When unstrained InN (P63mc) is measured, the volume is 15.39 Å³/atom (diffraction). We ran PBE0 on wurtzite InN (P63mc) (-1.6% uniaxial strain along [11-20]) and found that its cell volume per atom is 15.4 A^3/atom. When ordered Si0.5Ge0.5 (R-3m, #166) (-0.75% biaxial strain in the (0001) plane) is calculated with GFN1-xTB (tight binding), the cell volume per atom is 22.8 A^3/atom. We ran HISS on Al1 As1 Ga3 N1 Sb2 (Pm, #6) and found that its cell volume per atom is 21.4 A^3/atom. We ran PBEsol on L21 Co2MnTi and found that its cell volume per atom is 11.9 A^3/atom. We ran HISS on Cu1 La1 Pd1 Zn1 (R3m, #160) (-3.6% biaxial strain in the (11-20) plane) and found that its cell volume per atom is 19.6 A^3/atom. In the lab, Ge (Fd-3m) shows a volume of 22.63 Å³/atom (298 K, diffraction). We ran PBEsol on hexagonal-diamond Ge and found that its cell volume per atom is 22.8 A^3/atom. We ran CHGNet 0.3.0+D3(BJ) (machine-learned potential) on Mg3Mn3Se4Te2 (P3m1) (+2% biaxial strain in the (0001) plane) (remark: not the ground state) and found that its cell volume per atom is 27.2 A^3/atom. Experimentally, PtBi2 (Pa-3) has a volume of 25.08 Å³/atom (diffraction). When pyrite-type PtBi2 is calculated with LDA, the cell volume per atom is 24.6 A^3/atom. We ran r2SCAN on Al2 Cu1 W1 (P4/mmm, #123) and found that its cell volume per atom is 13.9 A^3/atom. When Bi1 In2 P1 (I-42d, #122) is calculated with PBEsol, the cell volume per atom is 30.9 A^3/atom. When Ba2HfPtO6 (Fm-3m) is calculated with r2SCAN, the cell volume per atom is 13.7 A^3/atom. When Au2HgSiS3Te (Cm) (+1.5% biaxial strain in the (001) plane) is calculated with B3PW91, the cell volume per atom is 27.6 A^3/atom. When As1 Ge5 W3 (C2, #5) is calculated with HISS, the cell volume per atom is 14.9 A^3/atom. We ran PBEsol on ordered Sc0.5In0.5N (R3m, #160) (+1.5% uniaxial strain along [0001]) and found that its cell volume per atom is 14.9 A^3/atom. When Ta4 Ti1 (R-3m, #166) is calculated with PBEsol, the cell volume per atom is 17.4 A^3/atom. In the lab, unstrained Ag1 Al1 O2 (P63/mmc) shows a volume of 11.09 Å³/atom (diffraction). We ran r2SCAN+D3(BJ) on Ag1 Al1 O2 (P6_3/mmc, #194) (-1.5% biaxial strain in the (11-20) plane) and found that its cell volume per atom is 10.6 A^3/atom.